First-principles data

When AlNbO₄ (aluminum niobate) [F4̄3m] is calculated with TASK (remark: doubtful), the hole effective mass (harmonic mean over directions) is 2.400 m₀.

When Cs₂ScAlTe₄ (cesium scandium aluminum telluride) [C2] (+3% biaxial strain in the (001) plane) is calculated with DFT (PBEsol), the lowest optical-branch frequency at the BZ center (negative for an imaginary mode) is 20.38 cm⁻¹, the orientationally averaged electronic relative permittivity εr,∞ is 4.768 and the long-wavelength refractive index n∞ averaged over polarisation directions is 2.184.

When KZn₂BO₃Cl₂ [R32] (+1.5% biaxial strain in the (0001) plane) is calculated with HSE06 hybrid DFT, the lattice parameter a is 5.031 Å, the lattice parameter c is 26.36 Å, the ρ is 2.583 g/cm³, the average nearest-neighbor distance ⟨dNN⟩ is 1.915 Å, the d_min(K–first shell) is 3.238 Å and the maximum first-shell K–neighbour separation r_max is 3.238 Å. In the lab, unstrained KZn2BO3Cl2 (R32) shows a = 4.962, c = 26.386 Å (293 K, X-ray diffraction).

We ran DFT (PBEsol) on SnZn₃TeSe₃ [Pm] and found that its Debye temperature from elastic wave velocities is 162.3 K.

When TaMo₅Ir₂ intermetallic [P4̄m2] is calculated with OFR2 (remark: doubtful: it includes the strain energy of another functional's geometry), the heat of formation is -0.2 eV/atom.

We ran DFT (PBEsol) on SrLa₂HfO₆ (strontium lanthanum hafnium oxide) [R3] and found that its cell volume per atom is 16 Å³ per atom.

We ran PET-OMAD-S (machine-learned potential) on Ca2CdH6 [Fm-3m] and found that its cell volume per atom is 11 Å³ per atom.

We ran r2SCAN meta-GGA on GaAlB₂AsP₃ [Pm] and found that its me* is 0.40 m₀.

When YGa4N5 [I4/m] (on the lattice of ScGa4N5) is calculated with DFT (PBEsol), the lowest optical-branch frequency at the BZ center (negative for an imaginary mode) is -97.79 cm⁻¹.

We ran DFT (PBEsol) on In₂NBi [P4/nmm] and found that its DOS within ~0.2 eV of EF is 0.419 states/eV per atom.

We ran PET-MAD-S 1.6 (machine-learned potential) on K₄SeTe [P4/mmm] and found that its heat of formation is -1.3 eV/atom.

When In₆GaAlAs₈ (indium gallium aluminum arsenide) [R3m] is calculated with SG4 (remark: doubtful: it includes the strain energy of another functional's geometry), the heat of formation is -0.2 eV/atom.

We ran DFT (PBEsol) on GaAl5P6 [C222] (remark: without LO-TO splitting) and found that its top zone-centre optical mode is 448 cm⁻¹.

We ran DFT-LDA on Mo (molybdenum) [Im3̄m] (+1% uniaxial strain along [110]) and found that its DOS within ~0.2 eV of EF is 0.628 states/eV per atom, its Fermi-surface average of vF is 8.120 10⁵ m/s, its ħω_p (directional average) is 9.015 eV, its bulk resistivity × MFP, directional mean is 5.728 10⁻¹⁶ Ω m², its E_strained − E_unstrained is 1.467 meV per atom and its uniaxial stress (+ tensile, − compressive) is 3.192 GPa. In experiments on Mo (Im-3m), the product of resistivity and mean free path is 6.2 10⁻¹⁶ Ω m² (film, 295 K, by Fuchs' model, Fuchs-Sondheimer fit of resistivity against thickness). In experiments on unstrained Mo (Im-3m), the plasma energy is 5.78 eV (from infrared Drude fit, optical).

When Cd5S2Te3 [R3m] is calculated with PET-OMat-S (machine-learned potential), the cell volume per atom is 32 Å³ per atom.

When Cd₂Al₂S₂Se₃ [P3̄m1] is calculated with DFT-LDA, the lowest optical-branch frequency at the BZ center (negative for an imaginary mode) is 36.88 cm⁻¹.